Computed values

At the HSE level, Ir4PtNi (space group Pm) shows an electronic DOS in a window of about ±0.4 eV centered on the Fermi energy of 0.696 states/eV per atom, a spin polarisation in the vicinity of the Fermi level of 1.79 % and a maximum local spin moment of 1.394 Bohr magnetons. At the HSE level, URh2Si2 (space group Fmmm) (+2.25% biaxial strain in the (110) plane) shows an electronic DOS in a window of about ±0.4 eV centered on the Fermi energy of 0.340 states/eV per atom and a maximum local spin moment of 2.121 Bohr magnetons. As measured, URh2Si2 (I4/mmm) has an ordered moment of 1.96 μB (for U, at 4.2 K, by neutron diffraction, on a polycrystal). According to optPBE-vdW, YRu3AlSn (space group P6/mmm) has an electronic DOS in a window of about ±0.4 eV centered on the Fermi energy of 1.149 states/eV per atom and an energy difference ΔE with respect to the P-6m2 ordered configuration of -1.905 meV per atom. At the GGA-PBEsol level, Fe6MnGe6 (space group P6/mmm, No. 191) (-1% uniaxial deformation along [11-20]) shows an electronic DOS in a window of about ±0.4 eV centered on the Fermi energy of 0.874 states/eV per atom, a spin polarisation in the vicinity of the Fermi level of -49.60 %, a maximum local spin moment of 3.571 Bohr magnetons, a ΔE vs. the undeformed cell of 0.915 meV per atom and a stress along the uniaxial loading direction (positive for tension) of -2.293 GPa. At the rVV10 level, CuTaTe5 (space group Cmcm, No. 63) (remark: doubtful) shows an electronic DOS in a window of about ±0.4 eV centered on the Fermi energy of 0.438 states/eV per atom. According to GGA-PBEsol, Ga6InSb5As2 (space group R3m, No. 160) (under biaxial strain of +3% in the (0001) plane, other dimensions fixed) has an electronic DOS in a window of about ±0.4 eV centered on the Fermi energy of 0.074 states/eV per atom, a ΔE vs. the undeformed cell of 18.58 meV per atom and an average in-plane stress (tensile positive) of 3.440 GPa. According to GGA-PBEsol, Pd4SrO8 (space group R-3m, No. 166) (under biaxial strain of +3% in the (0001) plane, other dimensions fixed) (remark: doubtful: the average over energy may be far from the value at the Fermi level itself, and can even change the other way) has an electronic DOS in a window of about ±0.4 eV centered on the Fermi energy of 0.735 states/eV per atom. At the LDA level, RuPuB4 (space group Cmmm, No. 65) (+3% uniaxial deformation along [010]) (remark: not the ground state) shows an electronic DOS in a window of about ±0.4 eV centered on the Fermi energy of 0.922 states/eV per atom, a spin polarisation in the vicinity of the Fermi level of 67.94 % and a maximum local spin moment of 4.421 Bohr magnetons. At the EV93 level, ZrAuIn (space group P42/mmc) shows an electronic DOS in a window of about ±0.4 eV centered on the Fermi energy of 0.722 states/eV per atom. According to r²SCAN, Ga4Ag3PdSrBa (space group I212121, No. 24) has an electronic DOS in a window of about ±0.4 eV centered on the Fermi energy of 0.506 states/eV per atom. According to vdW-DF2, Zr5CrN6 (space group C2/m) (on the lattice of Ti5CrN6) has an electronic DOS in a window of about ±0.4 eV centered on the Fermi energy of 0.446 states/eV per atom. According to SCAN+rVV10, Co8BC3 (space group C2/m, No. 12) (ferromagnetic configuration) has an electronic DOS in a window of about ±0.4 eV centered on the Fermi energy of 0.720 states/eV per atom, a spin polarisation in the vicinity of the Fermi level of -45.73 % and a maximum local spin moment of 0.715 Bohr magnetons.